Simulation summary

niobium arsenide (NbAs) (P6_3/mmc) by GGA-PBEsol -> elastic-constant Debye temperature T_D 364.6 K [expt.: NbAs (Weyl semimetal phase, I41md): Debye temperature = 450 K (single crystal, calorimetric, thermal relaxation calorimetry)]
tungsten ruthenium silicide (WRuSi) (F-43m) by RPBE -> cell volume per atom 16.7 Å³ per atom
rock-salt SrS by GGA-PBEsol (remark: without LO-TO splitting) -> maximum zone-center phonon frequency (no LO-TO splitting) 185 cm-1 [expt.: zone-centre TO phonon = 185 cm⁻¹]
akimotoite (MgSiO3), pressure: 12 GPa by GGA-PBEsol -> K_0 255 GPa [expt.: MgSiO3 (ilmenite, R-3) at ambient pressure: bulk modulus = 210 GPa]